1. Al3O6V (space group R3), -1% biaxial strain in the (0001) plane: GGA-PBE εzz (z normal to the (0001) plane) 0.648 %
2. Cl6Cs2CuGa (space group P-3m1): GGA-PBEsol density 3.833 g/cm^3, nearest-neighbor distance averaged over all atoms 2.633 Å, lattice parameter along the a axis 7.121 Å, lattice constant c 6.035 Å, mean distance d_avg of the 6 nearest atoms from the Ga site 2.384 Å
3. Ba3TaZr2O9 (space group P4/mmm): SevenNet-0 (machine-learned potential) V/N 15.0 Å^3/atom
4. Au3CuSn4 (space group P-3m1): GGA-PBEsol V/N 21.5 Å^3/atom
5. BiSbSe2Te, sheet, +4% uniaxial strain along a shortest lattice vector: GGA-PBEsol calculated bandgap 0.62 eV
6. O6Si2Zr (space group C222): HSEsol calculated bandgap 6.67 eV
7. AlGaO3 (space group Cm): HSE06@PBE calculated Eg^dir 4.876 eV [expt.: AlGaO3 (alloy, R-3c): band gap = 6.45 eV (film, XPS energy-loss onset)]
8. NbSi2Zr (space group Pmmm): LAK (remark: doubtful: it includes the strain energy of another functional's geometry) E_form -0.35 eV atom⁻¹